We ran hybrid DFT (HSE06) on Zr2SnC (P63/mmc) (on the lattice of Zr2GeC) and found that its VRH-averaged elastic modulus E is 295.1 GPa, its elastic stiffness constant C11 is 323.1 GPa, its elastic stiffness constant C12 is 127.9 GPa, its elastic stiffness constant C13 is 151.9 GPa, its elastic stiffness constant C33 is 374.7 GPa and its elastic stiffness constant C44 is 151.9 GPa. Measurements on unstrained Zr2SnC (P63/mmc) find a Young's modulus of 178 GPa.